First-principles data

Experiment gives GeO2 (P42/mnm) a volume of 9.22 Å³/atom (diffraction). According to DFT-PBE, tetragonal GeO2 has a mean atomic volume of 9.8 Å³ per atom.
According to DFT-PBEsol, Pd2GeSi (space group Pmn21) (-2% biaxial strain in the (010) plane) has a mean atomic volume of 14.9 Å³ per atom.
Measurements on Y2O3 (Ia-3) find a volume of 14.87 Å³/atom (diffraction). At the MACE-MPA-0 (machine-learned potential) level, A-type Y2O3 (space group P-3m1) shows a mean atomic volume of 13.9 Å³ per atom.
According to DFT-PBEsol, Ti3WSi4 (titanium tungsten silicide) (space group Pmmm) has a mean atomic volume of 14.2 Å³ per atom.
At the PET-OMat-S (machine-learned potential) level, Nb3O7F (space group Cmmm) shows a mean atomic volume of 12.6 Å³ per atom.
According to optB86b-vdW, YHF (space group F-43m) (at 8 GPa) has a mean atomic volume of 12.1 Å³ per atom.
As measured, HfN (Fm-3m) has a volume of 11.53 Å³/atom (diffraction). At the LAK level, rocksalt HfN (space group Fm-3m) shows a mean atomic volume of 11.7 Å³ per atom.
When MgCl2 (P-3m1) is measured, the volume is 22.68 Å³/atom (diffraction). According to PBE+D3(BJ), MgCl2 (space group Pmma) has a mean atomic volume of 22.7 Å³ per atom.
At the DFT (LDA) level, ZrTiI8 (zirconium titanium iodide) (space group P2) shows a mean atomic volume of 35.8 Å³ per atom.
According to DFT-PBEsol, HfSi2O6 (space group C222) has a mean atomic volume of 16.9 Å³ per atom.
At the PET-OMAD-S (machine-learned potential) level, Sc3AlN4 (scandium aluminum nitride) (space group R-3m) (+1% uniaxial strain along [11-20]) shows a mean atomic volume of 10.5 Å³ per atom.
According to rigid-ion Morse (force field), Ca2MgZn3O6 (calcium magnesium zinc oxide) (space group R3) (-1% biaxial strain in the (0001) plane) has a mean atomic volume of 13.5 Å³ per atom.